First-principles data

Within AFQMC, Sr2MgB2O6 [C2/m] is found to have a cohesive energy per atom of 6.136 eV/atom.

rhombohedral CdLa2O6V [R-3, no. 148] was studied in PET-OMat-S (machine-learned potential) (remark: without LO-TO splitting), where its highest Γ-point phonon frequency equals 622 cm⁻¹.

tetragonal Cs2F5Hg [P4/mmm, no. 123] was studied in DFT (r2SCAN), where its unit-cell parameter a equals 6.370 Å, its cell length c equals 4.600 Å, its mass density equals 4.995 g/cm³ and its average nearest-neighbor distance equals 2.398 Å.

trigonal N2RuW [P3m1, no. 156] was studied in DFT (PBEsol), where its calculated VBM–CBM gap equals 0.00 eV.

Rh2NiIn4 [I4/mmm] was studied in r2SCAN+rVV10, where its V/N equals 17.8 Å3/atom.

Within vdW-DF3-opt2, tetragonal Pt5TeY [P4/mmm, no. 123] is found to have a V/N of 18.5 Å3/atom.

Within DFT (r2SCAN), tetragonal Ni2Sc3Zn [P4/mmm, no. 123] (ε_biax = -1.2% in the (100) plane) is found to have a lowest ω_opt(Γ) (< 0 if imaginary) of 92.95 cm⁻¹.

HfTa2W3 [Amm2] was studied in DFT (r2SCAN), where its V/N equals 17.3 Å3/atom.

Within DFT (r2SCAN), rhombohedral C8Si7Sn [R3m, no. 160] is found to have a V/N of 11.0 Å3/atom.

monoclinic Br3IPd2Te2 [Pm, no. 6] was studied in HSE06+D3(BJ), where its calculated VBM–CBM gap equals 0.43 eV.

monoclinic HfSe2Te2V [P2/m, no. 10] (at the lattice parameters of HfZrSe2Te2) was studied in LAK, where its near-Fermi-level density of states (DOS, window half-width ≈ 0.2 eV) equals 0.339 states/eV per atom, its spin polarisation in the vicinity of the Fermi level equals 46.71 % and its maximum site-projected spin moment equals 1.725 Bohr magnetons.

Within DFT (r2SCAN), orthorhombic GaPSc2 [Cmcm, no. 63] (remark: without LO-TO splitting) is found to have a highest Γ-point phonon frequency of 367 cm⁻¹.

trigonal N4TiV2Zr [P3m1, no. 156] was studied in PBEsol+DMFT, where its largest persistent d-electron local moment in the paramagnet equals 0.402 Bohr magnetons, its maximum short-time (τ = 0) d-shell moment equals 1.846 Bohr magnetons and its mass enhancement factor equals 1.359.

Experimentally, N2OTaY (alloy, Pnma) has a band gap of 2.1 eV (diffuse reflectance). Within AM05, orthorhombic N2OTaY [Pmc2_1, no. 26] is found to have a calculated smallest valence-to-conduction band gap at the same k-point of 1.853 eV.

tetragonal Ca2LaY [P4mm, no. 99] was studied in hybrid DFT (HSE06), where its V/N equals 39.9 Å3/atom.

Within hybrid DFT (HSE06), tetragonal AsCa2NaO [P4/mmm, no. 123] (at the lattice parameters of NaCa2SbO) is found to have an average nearest-neighbor distance of 2.556 Å and an average distance from the As site to its 12 nearest neighbors of 3.353 Å.

monoclinic Si3TaTi2 [P2/m, no. 10] was studied in DFT (r2SCAN), where its ΔE_f equals -0.38 eV/atom.

orthorhombic SbSc2Zn [Amm2, no. 38] was studied in PET-OMAD-S (machine-learned potential), where its B_0 equals 75 GPa.

Within DFT (r2SCAN), rhombohedral Hf2PtTa3 [R-3m, no. 166] (remark: without LO-TO splitting) is found to have a highest Γ-point phonon frequency of 245 cm⁻¹.

Within PBE0-1/3, orthorhombic Al4HfO10Ti [Amm2, no. 38] is found to have a calculated smallest valence-to-conduction band gap at the same k-point of 6.841 eV.

tetragonal GaMnSi [I4/mmm, no. 139] was studied in DFT (PBEsol), where its lowest ω_opt(Γ) (< 0 if imaginary) equals 83.02 cm⁻¹.

Within hybrid DFT (HSE06), MgHg2Zn3S6 [P3m1] (at 0.5 GPa) is found to have a unit-cell parameter a of 3.961 Å, a cell length c of 19.58 Å, a mass density of 5.080 g/cm³, an average nearest-neighbor distance of 2.395 Å, a minimum first-shell distance around S of 2.339 Å and a maximum distance from S to its first-shell neighbors of 2.527 Å.

Within hybrid DFT (HSE06), tetragonal HfO8TiZr2 [I-42m, no. 121] (ε_biax = +1% in the (001) plane) is found to have a strain along the (001) plane normal of -0.583 %.

Zr2InAlC [P4/mmm] was studied in DFT (PBEsol) (remark: without LO-TO splitting), where its highest Γ-point phonon frequency equals 705 cm⁻¹.